Computed values

crystal, space group, system, theory, remark, result, experiment
monoclinic CoAsP, P2₁, "(100) surface, 10.4 Å thick film", PBEsol, doubtful: it includes the strain energy of another functional's geometry, E_surf 1.22 J/m², -
MgIn2S4, Fd-3m, -, PBEsol+D3(BJ), -, heat of formation -0.97 eV per atom, -
orthorhombic Sr₂CrO₄Cl, Pbcm, "Br dopant on a Cl site, 1/4 substitution", PW91, -, net spin magnetic moment per cell 4 μB; largest on-site spin moment 0.882 μB, -
FePd2Ni4, C2/m, "(100) surface, 8.5 Å film", r²SCAN, -, D(E) averaged from about 0.2 eV below to about 0.2 eV above EF 0.957 states/eV per atom; spin polarization ratio near the Fermi energy -70.77 %; largest on-site spin moment 3.219 μB, -
hexagonal Ca-Mg compound CaMg₂, P6₃/mmc, "(10-10) surface, 16.2 Å thick film", r²SCAN, -, mean nearest-neighbour distance 3.239 Å; separation of the film's two opposite outermost atomic planes 14.59 Å; minimum interatomic distance 3.062 Å, -
cubic CsKAgSbCl₆, F-43m, -, PBE0@PBE, -, theoretical energy band gap 3.03 eV, -
triclinic Ag₄Ga₄S₆TeSe, P1, -, PBE, -, harmonic mean of the directional hole effective masses 0.306 m_e; Ag₂Ga₂S₃Se–Ag₂Ga₂S₃Te mixing energy (C2 endmembers as reference) 2.311 meV atom⁻¹, -
LiLa5Si4, Amm2, -, PBE, -, D(E) averaged from about 0.4 eV below to about 0.4 eV above EF 0.828 states/eV per atom, -
monoclinic Cs₂Mg₂Cl₃I₃, Pm, -, PBEsol, -, crystallographic density Dx 3.835 g/cm3; mean nearest-neighbour distance 2.854 Å; unit-cell parameter a 7.733 Å; b-axis lattice constant 6.536 Å; c 7.767 Å; angle β between the conventional lattice vectors a and c 117.9 degrees, -
hexagonal Mn-Pt compound Mn₃Pt, P6₃/mmc, "(0001) surface, 7.9 Å thick film", PET-OMat-S (machine-learned potential), -, E_surf 2.18 J/m², -
tetragonal WGe₂ (tungsten digermanide), I4/mmm, "neutral H in an interstitial position, 48-site supercell, μ_W at the W-rich limit", r²SCAN, -, energy of formation 1.28 eV, -
orthorhombic yttrium scandium nitride (YSc₄N₅), Immm, "(010) surface, 6.9 Å thick film", PBE, -, mean nearest-neighbour distance 2.236 Å; separation of the film's two opposite outermost atomic planes 4.668 Å; minimum interatomic distance 2.173 Å, -
monoclinic lithium scandium niobium nitride (Li₄ScNbN₄), P2/m, -, PBEsol, -, unit-cell parameter a 5.387 Å; b-axis lattice constant 3.168 Å; c 5.496 Å; crystallographic density Dx 3.924 g/cm3; mean nearest-neighbour distance 2.027 Å; angle β between the conventional lattice vectors a and c 90.25 degrees, -
Sb3AlGa2P2As4, Cm, -, r²SCAN, doubtful: it includes the strain energy of another functional's geometry, Sb₃Ga₃P₂As₄–Sb₃Al₃P₂As₄ mixing energy (Cm endmembers as reference) 2.020 meV atom⁻¹, -
rhombohedral AlIn₃AsSb₃, R3m, -, PBE, doubtful: it includes the strain energy of another functional's geometry, Al₄AsSb₃–In₄AsSb₃ mixing energy (P-43m endmembers as reference) 8.429 meV atom⁻¹, -
w-boron nitride, -, "(10-10) surface, 4.4 Å thick film", revPBE, -, electron affinity 1.10 eV, "BN (cubic, F-43m): electron affinity = -0.3 eV"
CuPt-ordered Ga₀.₅Al₀.₅As, -, "(11-20) surface, 16.1 Å thick film", PBEsol, -, electron affinity 4.29 eV, -
rhombohedral CdZn₃S₃Se, R3m, "Ga dopant on a Cd site, 1/4 substitution", PBEsol, -, ΔE_sub 1.01 eV, -
ferroelectric sodium nitrite, -, "(010) surface, 5.4 Å thick film", LAK, -, valence band maximum below the vacuum level 6.79 eV, -
rhombohedral Cu-Zn compound Cu₃Zn, R-3m, "(11-20) surface, 6.4 Å thick film", MACE-MPA-0 (machine-learned potential), -, E_surf 1.28 J/m², -
CdInAlO4, Imma, -, PBEsol, -, unit-cell parameter a 6.016 Å; b-axis lattice constant 6.358 Å; c 8.881 Å, -
CsGaS2-mC16, C2/c, "(001) surface, 11.0 Å film", PBEsol, doubtful: it includes the strain energy of another functional's geometry, E_surf 0.45 J/m², -
rhombohedral ordered Sc₀.₇₅Al₀.₂₅N, R-3m, "neutral N monovacancy (next to 3 Al and 3 Sc), 32-atom supercell, referenced to the pure elements", PBEsol, -, energy of formation 3.18 eV, -
monoclinic tantalum vanadium oxide (TaVO₅), P2₁/m, -, PET-OMAD-S+D3(BJ) (machine-learned potential), -, volume 12.6 Å^3/atom, TaVO5 (Pnma): volume = 16.19 Å³/atom (diffraction)